Q: What does PET-MAD-S 1.6 (machine-learned potential) give for Sr2HfTiO6 (space group I4/m, no. 87) (+2.4% biaxial strain in the (110) plane)?
A: The atomic volume is 13.2 A^3/atom.

Task: estimate the mBJ result for AlB2N2P (space group Amm2, no. 38).
Answer: average electron effective mass 0.51 m0

Task: estimate the PET-OMat-S (machine-learned potential) result for Li2SrNb2O7 (space group I4/mmm).
Answer: atomic volume 12.3 A^3/atom
As measured, Li2SrNb2O7 (I4/mmm) has a volume of 11.76 Å³/atom (diffraction).

Q: What does SevenNet-0+D3(BJ) (machine-learned potential) give for ScIn2AlO6 (space group Cm) (+2% biaxial strain in the (010) plane)?
A: The strain-induced change in total energy is 7.807 meV/atom and the average in-plane stress (σxx + σyy)/2 (tensile > 0) is 5.110 GPa.